tetragonal niobium cobalt gallium arsenide Nb2Co2GaAs (I-42d), at the lattice parameters of Nb2Co2GaSb | PBEsol+DMFT | maximum dynamically screened moment of a d shell in the paramagnetic state: 0.043 μ_B | maximum equal-time d-shell moment: 1.724 μ_B
beta-V2O5 (P21/m), +2% biaxial strain in the (001) plane | B3PW91 | theoretical lowest direct band-gap energy E_dir: 3.407 eV; vs experiment: unstrained V2O5 (Pmmn): smallest direct gap = 2.3 eV (powder, diffuse reflectance)
orthorhombic intermetallic MnAu5 (Cmmm) | PBEsol | enthalpy of formation: -0.02 eV per atom
hexagonal molybdenum rhenium sulfide MoReS4 (P-6m2) | r2SCAN+rVV10 | mean density of states in a window of roughly ±0.2 eV centred on E_F: 0.426 states/eV per atom | spin polarization near the Fermi level: 59.24 % | highest spin moment of any atom: 0.753 μ_B
Rh4Ni3 (Cm) | optB88-vdW | magnetic moment: 0.26 μB per atom
CaAuGe2 (Cmcm) | LDA | mean density of states in a window of roughly ±0.2 eV centred on E_F: 0.291 states/eV per atom
tetragonal ordered Si0.5Sn0.5 (P4122) | HSE06 | theoretical band-gap energy: 0.52 eV
Au2Ag6Bi (Immm), at 6 GPa | PBEsol (remark: doubtful: the k-mesh, or the interpolation on it, may be too coarse) | mean density of states in a window of roughly ±0.2 eV centred on E_F: 0.238 states/eV per atom
Cu3PTe4 (P-43m) | PBEsol | mean density of states in a window of roughly ±0.2 eV centred on E_F: 0.391 states/eV per atom
trigonal intermetallic CoNi2Cu3Sn6 (P3m1) | MACE-MPA-0 (machine-learned potential) | V/N: 18.3 A^3/atom
orthorhombic intermetallic Au6InSn (Cmmm) | r2SCAN-L | mean density of states in a window of roughly ±0.2 eV centred on E_F: 0.357 states/eV per atom
cubic chromium tin phosphide Cr6SnP (Pm-3) | HSE06 | V/N: 12.3 A^3/atom
orthorhombic Ag2Ca3Ir2N2Sr (Cmmm) | HSE06 | mean density of states in a window of roughly ±0.4 eV centred on E_F: 0.327 states/eV per atom
orthorhombic BLuPRu2 (Cmcm) | LDA | enthalpy of formation: -0.69 eV per atom
monoclinic potassium silver gold selenide K2AgAuSe2 (C2/m) | EV93 | average high-frequency dielectric constant: 4.493 | static refractive index n(0) averaged over directions: 2.120
AgCN (P6mm) | HSE06+D3 | crystallographic density D_x: 3.690 g/cc | average nearest-neighbour interatomic distance: 1.441 Å | cell length a: 3.659 Å | cell length c: 5.197 Å | mean bond length between the Ag site and its 2 nearest neighbours: 2.021 Å; vs experiment: AgCN (R3m): density = 3.95 g/cm³ (given as specific gravity)